DFT results

- Al3B3P4As2 in P3m1: DFT-PBEsol Voigt–Reuss–Hill shear modulus 60.00 GPa, VRH Young's modulus 150.3 GPa, single-crystal elastic constant C11 175.6 GPa, single-crystal elastic constant C12 47.88 GPa, single-crystal elastic constant C13 55.67 GPa, single-crystal elastic constant C33 257.6 GPa
- Ti2MnNi2CoAl2 in P-4m2, on the lattice of Ti2MnRh2CoAl2: DFT-HSE06 calculated bandgap 0.00 eV
- C24H10F24N10Ir2 in P-1: rVV10 enthalpy of formation -0.74 eV atom⁻¹
- HfPd2Se6 in C2/m, +2% (010) biaxial strain: HISS calculated bandgap 0.67 eV
- La2Ag3Pd in Pmm2: DFT-HSE06 V/N 24.7 Å^3/atom
- scheelite-type KTcO4, -0.8% (001) biaxial strain: rSCAN (remark: doubtful) directional harmonic mean hole mass ⟨1/mh*⟩⁻¹ 4.635 mₑ
- MgCd2SnO4 in Imm2: rev-vdW-DF2 reflectance (589 nm) 29.18 %, index of refraction at 589 nm 1.988, k at 589 nm 1.516, index of refraction at 193 nm 1.550, k at 193 nm 1.071
- V2PdAg in P4/mmm: r2SCAN+SOC enthalpy of formation 0.15 eV atom⁻¹
- MgLaPd4In2 in R-3m: MACE-MPA-0 (machine-learned potential) lowest zone-centre optic mode frequency (negative when imaginary) 50.00 cm^-1
- rhombohedral perovskite LaNiO3, under uniaxial strain of +2.4% in the [1-100] direction, other dimensions fixed: DFT-PBEsol (remark: doubtful: the average over energy may be far from the value at the Fermi level itself, and can even change the other way) electronic density of states near the Fermi level (within about 0.2 eV) 0.406 states/eV per atom
- NaIrF6 in R-3m: DFT-PBEsol reflectance (589 nm) 11.82 %, index of refraction at 589 nm 2.048, k at 589 nm 0.006, index of refraction at 193 nm 2.328, k at 193 nm 0.541
- NbTi2S2Se4 in P3m1: r2SCAN+D3(BJ) V/N 21.7 Å^3/atom
- Li2SiO3 in Cmc2_1, [010] axis strained uniaxially by +3.6%: PET-MAD-S 1.6+D3(BJ) (machine-learned potential) V/N 9.7 Å^3/atom; vs expt.: unstrained Li2SiO3 (Cmc21): volume 9.83 Å³/atom (298 K, diffraction)
- Ga4AlBAs6 in P3m1, -2% (11-20) biaxial strain: r2SCAN0 calculated bandgap 1.45 eV
- Nb2Rh3 in Immm: DFT-PBEsol volumetric mass density 10.91 g cm⁻³, avg. NN distance rNN 2.708 Å, unit cell dimension a 2.819 Å, cell parameter along the b axis 3.758 Å, c 14.20 Å, mean distance between the niobium site and the 12 closest atoms 2.781 Å
- KIBr2 in P63/mmc: WC enthalpy of formation -1.20 eV atom⁻¹